Computed values

Calculations on AlZr$_2$C MAX phase with DFT (PBEsol) yield a volume of 17.0 Å³/atom.
Calculations on 2H-SiC in P63mc with rev-vdW-DF2 yield a volume of 10.5 Å³/atom. In experiments on it, the volume is 10.34 Å³/atom (diffraction).
Calculations on lanthanum iron aluminum oxide (La$_2$FeAlO$_6$) in No. 12 with DFT (PBE) yield a volume of 11.9 Å³/atom.
With SCAN, we obtain for rock-salt HfC a volume of 12.4 Å³/atom.
With DFT (PBE), we obtain for RuRh$_2$Co$_3$ intermetallic in No. 156 a volume of 12.6 Å³/atom.
Calculations on MnGeO$_3$ in No. 161 (P = 5 GPa) with rigid-ion Morse (force field) (remark: not the ground state; doubtful) yield a volume of 9.7 Å³/atom. In experiments on MnGeO3 (Pbca) at ambient pressure, the volume is 12.07 Å³/atom (diffraction).
With r2SCAN+rVV10, we obtain for C in Fd-3m (at 1.5 GPa) a volume of 5.6 Å³/atom. In the lab, C (Fd-3m) at ambient pressure shows a volume of 5.67 Å³/atom (303 K, diffraction).
Calculations on ordered Sn$_{0.5}$Si$_{0.5}$S$_2$ in No. 164 with DFT (PBE) yield a volume of 49.5 Å³/atom.